formula, symmetry, system, functional, result, observed
D019 cerium trialuminide, -, -, PBE, shear elastic modulus 45 GPa; E 112 GPa, -
disilver selenide, P6_3/mmc, -, PBE, atomic volume 82.9 Å3/atom, "Ag2Se (P212121): volume = 19.86 Å³/atom (290 K, diffraction)"
Cs2HfAl2As4, P4_2/mcm, -, r2SCAN+rVV10, density ρ 4.95 g cm⁻³; energy above the convex hull of competing phases 53 meV atom⁻¹; cohesive energy 3.86 eV per atom, -
MnI2, P-3m1, -, HSE06, density ρ 4.49 g cm⁻³, "density = 5.01 g/cm³ (CdI2 type, from X-ray lattice parameters, X-ray diffraction)"
ScAu2, I4/mmm, spin polarisation off, r2SCAN, atomic volume 18.3 Å3/atom, -
ThOCl2, P6_3/mmc, -, rev-vdW-DF2, E_f -3.01 eV per atom, ThOCl2 (Pbam): formation enthalpy = -296.1 kcal/mol (298 K)
Cs3Ni2Cl7, I4/mmm, -, PBE, E_f -1.32 eV per atom, -
FeCrF6, R-3, -, PBE0, atomic volume 12.9 Å3/atom, -
ordered Hf0.5Zr0.5OS, R-3m, -, r2SCAN+rVV10, E_f -2.78 eV per atom, -
CsNa2BeCl5, I4/mcm, -, HSE06, computed min. direct gap 6.01 eV, -
NaAcTe2, Fm-3m, -, PBE, computed min. direct gap 0.60 eV, -
HfMnRh2, P4/mmm, -, r2SCAN, total magnetic moment per atom 0.00 μ_B/atom, -
NiAs-type iron monoantimonide, -, -, r2SCAN, total magnetic moment per atom 0.00 μ_B/atom, -
LiBeBO3, P21, -, r2SCAN, density ρ 2.63 g cm⁻³; energy above the convex hull of competing phases 47 meV atom⁻¹; cohesive energy 6.00 eV per atom, -
NaCl-type rubidium bromide, -, -, PBE, E_f -1.77 eV per atom, "formation enthalpy = -394.6 kJ/mol, or -2.045 eV/atom (cubic, 298 K)"
V3CN, Fddd, -, r2SCAN, total magnetic moment per atom 0.00 μ_B/atom, -
SbBr3Cl2, P6_3/mmc, -, r2SCAN+D4, atomic volume 35.2 Å3/atom, -
Cs2Rb2Al5F19, P4/mmm, compare: mixture, LDA, computed LDA band gap 5.83 eV, -
BiInTe3, R3m, -, r2SCAN+rVV10, total magnetic moment per atom 0.00 μ_B/atom, -
PbZrF8, I-4m2, -, r2SCAN+rVV10, E_f -3.07 eV per atom, -
Ba4MnNbO9, P2, -, r2SCAN+U, density ρ 5.72 g cm⁻³, -
ScPtGa, Pnma, -, r2SCAN, density ρ 9.94 g cm⁻³; energy above the convex hull of competing phases -67 meV atom⁻¹; cohesive energy 5.33 eV per atom; Fermi-level density of states 0.43 per eV per atom, -
CsLaS2, R-3m, -, r2SCAN, total magnetic moment per atom 0.00 μ_B/atom, -
KEuW2O6, Fm-3m, -, r2SCAN, maximum atomic magnetic moment μ_max 6.79 μ_B; saturation magnetic polarisation Js 0.65 T; magnitude of the spin polarization at the Fermi level 7 %; energy gain of the FM state over the most stable alternative spin configuration 2 meV per magnetic atom, -